DFT results

| crystal | symmetry | functional | result | lab value |
|---|---|---|---|---|
| L12 Cu3Au | Pm-3m | DFT-PBE | modulus of elasticity in shear (isotropic) 45.9 GPa; polycrystalline Young's modulus E 124 GPa; isotropic Poisson ratio ν 0.354; single-crystal elastic constant C11 178 GPa; single-crystal elastic constant C12 124 GPa; single-crystal elastic constant C13 124 GPa | C11 = 187 GPa (L1_2, single crystal, 298 K), C12 = 138.3 GPa (fcc, single crystal, ordered); Cu3Au (fcc, Fm-3m): Young's modulus = 114.74 GPa (polycrystal) |
| zincblende carborundum | - | OFR2 | modulus of elasticity in shear (isotropic) 189 GPa; polycrystalline Young's modulus E 439 GPa; isotropic Poisson ratio ν 0.161; single-crystal elastic constant C11 389 GPa; single-crystal elastic constant C12 130 GPa; single-crystal elastic constant C13 130 GPa | shear modulus = 191 GPa (β), Young's modulus = 450 GPa (polycrystal, CVD, average of commercial grades), Poisson's ratio = 0.16 (beta, ceramic, sintered, about 93% dense), C11 = 390 GPa (cubic), C12 = 142 GPa (cubic) |
| alpha-titanium | - | vdW-DF3-opt2 | modulus of elasticity in shear (isotropic) 46.4 GPa; polycrystalline Young's modulus E 123 GPa; isotropic Poisson ratio ν 0.326; single-crystal elastic constant C11 182 GPa; single-crystal elastic constant C12 85.6 GPa; single-crystal elastic constant C13 82.3 GPa | shear modulus = 44 GPa, Young's modulus = 120 GPa (typical value), Poisson's ratio = 0.32 (α hcp), C11 = 162 GPa (hexagonal, single crystal, 298 K), C12 = 90 GPa (single crystal), C13 = 66 GPa (experimental value quoted from Landolt-Börnstein) |
| Mn3Sn | P63/mmc | r²SCAN+D3 | modulus of elasticity in shear (isotropic) 43.0 GPa; polycrystalline Young's modulus E 108 GPa; isotropic Poisson ratio ν 0.254 | - |